rutile titania, biaxial ε∥ = -0.5%, (001) plane; PET-OMat-S (machine-learned potential); cell volume per atom: 10.6 Å^3/atom [experiment: unstrained TiO2 (P42/mnm): volume 10.40 Å³/atom (diffraction)]
RbCu2FeF6 in Fm-3m; PBE+U; cell volume per atom: 18.1 Å^3/atom
NaLi7O4 in Cm, +0.5% biaxial strain in the (010) plane; SevenNet-l3i5+D3(BJ) (machine-learned potential); cell volume per atom: 8.7 Å^3/atom
Ta3Ir2Co6Al in Cm, external pressure of 12 GPa; DFT (PBEsol); cell volume per atom: 12.4 Å^3/atom
ZnSiO3 in R32; SevenNet-0 (machine-learned potential); cell volume per atom: 9.2 Å^3/atom [experiment: ZnSiO3 (C2/c): volume 11.05 Å³/atom (diffraction)]
Al4Ga2PNAs4 in C222; SevenNet-0 (machine-learned potential); cell volume per atom: 20.3 Å^3/atom
In6AlGaS8 in Amm2; r2SCAN meta-GGA; cell volume per atom: 25.8 Å^3/atom
W3MoS2Se6 in Pm, +1.5% strain applied along the [010] axis; PBE+D3(BJ); cell volume per atom: 19.4 Å^3/atom